{"formula": "barium lutetium bismuth oxide (Ba2LuBiO6)", "sg": "R-3, No. 148", "xc": "HSE06", "computed minimum direct band gap [eV]": 3.74, "ρ [g/cm^3]": 8.13}
{"formula": "(C4H8O2)(Cl2)", "sg": "C2/m, No. 12", "xc": "r2SCAN+D4", "computed minimum direct band gap [eV]": 2.48}
{"formula": "silver mercury tin sulfide (Ag2HgSnS4)", "sg": "P-42c, No. 112", "experimental value": "Ag2HgSnS4 (wurtzite-stannite, Pmn21): band gap 1.32 eV", "xc": "HSE06", "computed minimum direct band gap [eV]": 1.03}
{"formula": "silver mercury oxide (Ag2HgO2)", "sg": "P4_32_12, No. 96", "xc": "HSE06", "computed minimum direct band gap [eV]": 1.39}
{"formula": "hafnium titanium oxide (Hf3TiO8)", "sg": "P1, No. 1", "xc": "r2SCANh", "computed minimum direct band gap [eV]": 4.57, "ρ [g/cm^3]": 8.81, "energy above the convex hull of competing phases [meV atom⁻¹]": 24}
{"formula": "CaMgPH", "sg": "P4/nmm", "xc": "PBE", "computed minimum direct band gap [eV]": 1.53}
{"formula": "Hg7Si16O32Cl14", "sg": "P-1, No. 2", "xc": "HSE06", "computed minimum direct band gap [eV]": 4.36}
{"formula": "Rb3Nb2AsSe11", "sg": "Cc", "xc": "HSE06", "computed minimum direct band gap [eV]": 2.02}
{"formula": "calcium iron oxide (CaFeO2)", "sg": "I4_1/amd, No. 141", "xc": "HSE06", "computed minimum direct band gap [eV]": 3.17, "ρ [g/cm^3]": 4.44}
{"formula": "TlCu3Te2", "sg": "C2/m", "xc": "HSE06", "computed minimum direct band gap [eV]": 0.79}
{"formula": "HfS3", "sg": "P21/m", "experimental value": "HfS3 (monoclinic ZrSe3-type, P21/m): smallest direct gap 2.3 eV (nanostructure, UV-vis-NIR absorption)", "xc": "HSE06", "computed minimum direct band gap [eV]": 2.03}
{"formula": "intermetallic NaSrBi", "sg": "P-62m, No. 189", "xc": "HSE06", "computed minimum direct band gap [eV]": 0.80, "computed band gap with SOC [eV]": 0.29}
{"formula": "actinium niobium oxide (AcNbO4)", "sg": "I4_1/a, No. 88", "xc": "HSE06", "computed minimum direct band gap [eV]": 6.06}
{"formula": "tetragonal scheelite BiVO4", "sg": "I41/a", "xc": "HSE06", "computed minimum direct band gap [eV]": 3.33, "computed band gap with SOC [eV]": 3.05}
{"formula": "SrSiF6", "sg": "R-3m, No. 166", "xc": "HSE06", "computed minimum direct band gap [eV]": 10.07}
{"formula": "dibasic lead sulfate (Pb3O6S)", "sg": "P2_1/m, No. 11", "xc": "HSE06", "computed minimum direct band gap [eV]": 3.94}